Mg2BiNbN4 (I-4m2) | PBEsol | volume per atom 11.9 Å3/atom
GeSb2Se4 (R-3m) | r2SCAN | volume per atom 24.3 Å3/atom
orthorhombic NiPtFe2 (Cmmm), +3% biaxial strain parallel to (010) | PBEsol | volume per atom 12.6 Å3/atom
germanium (Ge) | PBEsol | volume per atom 22.8 Å3/atom; vs measured: volume 22.63 Å³/atom (diffraction)
orthorhombic B5N2As3 (Imm2) | PBE | volume per atom 10.4 Å3/atom
cubic FeAl3 (Pm-3m), -1.2% biaxial strain parallel to (110) | PET-OMAD-S (machine-learned potential) | volume per atom 13.1 Å3/atom
CoNiSi4 (C2/m) | PBE | volume per atom 13.0 Å3/atom
ε-gallium monoselenide | PET-OMAD-S+D3(BJ) (machine-learned potential) | volume per atom 22.9 Å3/atom; vs measured: volume 24.14 Å³/atom (diffraction)
rhombohedral Pb7S4Se3 (R-3m), +0.75% [0001] uniaxial strain | PBE | volume per atom 28.4 Å3/atom
tetragonal SnTiSr2O6 (P4/mmm) | SevenNet-0 (machine-learned potential) | volume per atom 13.1 Å3/atom
SnSiGe2 (P63mc) | r2SCAN | volume per atom 25.1 Å3/atom
rock-salt ZrN (Fm-3m), -2.4% uniaxial strain along [110] | SevenNet-l3i5 (machine-learned potential) | volume per atom 12.2 Å3/atom; vs measured: unstrained ZrN (Fm-3m): volume 11.99 Å³/atom (diffraction)